DFT results

Zn2CdHgTe4 [Cm] | PET-OMat-S (machine-learned potential) | E_f: -0.38 eV atom⁻¹
Co3Ga2Sn2 [No. 8] | LDA (remark: doubtful: it includes the strain energy of another functional's geometry) | E_f: -0.12 eV atom⁻¹
Ga8P7As [R3] | MACE-MPA-0 (machine-learned potential) | E_f: -0.26 eV atom⁻¹
Co2NiAg [No. 160] | PBEsol | E_f: 0.22 eV atom⁻¹
Hf2Co3Pt3B2 [P4mm] | PBE | E_f: -0.53 eV atom⁻¹
HfSiZr2O8 [No. 121] | MACE-MPA-0 (machine-learned potential) | E_f: -3.39 eV atom⁻¹
Sr2NbZrO6 [No. 87] | MACE-MPA-0 (machine-learned potential) | E_f: -3.14 eV atom⁻¹
LaScAl2O6 [No. 225] | AM05 (remark: doubtful: it includes the strain energy of another functional's geometry) | E_f: -3.14 eV atom⁻¹
fluorite-type PtAl2 [Fm-3m] | TPSS | E_f: -0.79 eV atom⁻¹; vs measured: formation enthalpy -252 kJ/mol (quoted from the de Boer and Pretorius compilations)
RbFeBr4 [No. 123] | r2SCAN+rVV10 (remark: doubtful: it includes the strain energy of another functional's geometry) | E_f: -1.21 eV atom⁻¹
In2GaP3 [No. 156] | MS2 (remark: doubtful: it includes the strain energy of another functional's geometry) | E_f: -0.27 eV atom⁻¹
Ag2ZnGeH8 [No. 156] | AM05 (remark: doubtful: it includes the strain energy of another functional's geometry) | E_f: 0.44 eV atom⁻¹